Calculated properties

orthorhombic platinum digermanide (Pnnm, #58), -1% biaxial strain in the (100) plane
functional: DFT-PBE
cell parameter a: 5.885 Å
lattice constant b: 6.219 Å
c-axis lattice parameter: 2.950 Å
mass density: 10.47 g cm⁻³
⟨d_NN⟩: 2.523 Å
min. Pt–1NN distance: 2.523 Å
experimental value: PtGe2 (Pnnm): a = 5.779, b = 6.197, c = 2.914 Å (diffraction, on the paper's own axes)

trigonal SnGe7 (P3m1, #156)
functional: DFT-PBEsol
remark: without LO-TO splitting
highest Γ-point phonon frequency: 276 cm^-1
experimental value: Ge0.875Sn0.125 (alloy, diamond cubic, biaxially strained, Fd-3m): highest zone-centre phonon 295 cm⁻¹ (film, 125 K, Raman spectroscopy)

hexagonal Ni2OS (P-6m2, #187), at 10 GPa
functional: PET-OMat-S (machine-learned potential)
volume per atom: 11.6 Å^3/atom

Fe7Co5Ni2 (P2/m)
functional: PET-OMat-S (machine-learned potential)
heat of formation: -0.02 eV atom⁻¹

Ta3SnS6 (P63/mcm)
functional: DFT (LDA)
heat of formation: -1.22 eV atom⁻¹

SrSnF2I2, two-dimensional structure, on the lattice of CaSnF2I2
functional: DFT (LDA)
remark: doubtful
ionization energy: 6.14 eV

Ga4TeSe3 (P3m1)
functional: DFT (LDA)
remark: without LO-TO splitting
highest Γ-point phonon frequency: 304 cm^-1

L12-ordered Fe3Pt, at 12 GPa
functional: MEAM (force field)
remark: without LO-TO splitting
highest Γ-point phonon frequency: 263 cm^-1

Ti2HfCN2 (P3m1)
functional: SevenNet-l3i5 (machine-learned potential)
G_VRH: 142.3 GPa
Young's modulus (Voigt–Reuss–Hill average): 361.3 GPa
elastic stiffness c11: 437.0 GPa
elastic stiffness c12: 169.5 GPa
elastic stiffness c13: 175.0 GPa
elastic stiffness c33: 439.6 GPa

Cd2SSe, two-dimensional structure
functional: optB88-vdW
remark: doubtful
ionization energy: 5.11 eV

Sn2CSi5 (Cmm2), -2.25% uniaxial strain along [010]
functional: DFT-r2SCAN
calculated bandgap: 0.00 eV

rhombohedral ScInO3 (R-3, #148)
functional: WC
heat of formation: -2.68 eV atom⁻¹

orthorhombic InGaNSb (Pmm2, #25)
functional: MACE-MPA-0 (machine-learned potential)
remark: doubtful: it relaxed to a cell whose proportions differ from the given one's by over 8%
lowest q = 0 optical phonon frequency ν_opt (minus sign if imaginary): 68.78 cm^-1

rhombohedral Ni4GeSi3 (R3, #146), -2.4% biaxial strain in the (0001) plane
functional: PET-OMat-S (machine-learned potential)
volume per atom: 11.7 Å^3/atom

trigonal MgZn5O6 (P3m1, #156)
functional: vdW-DF
calculated bandgap: 1.38 eV

orthorhombic PdPt3Si4 (Amm2, #38), +1% uniaxial strain along [010]
functional: DFT-PBEsol
total energy per atom referenced to zero strain: 0.548 meV/atom
axial stress under uniaxial loading (tensile positive): 1.132 GPa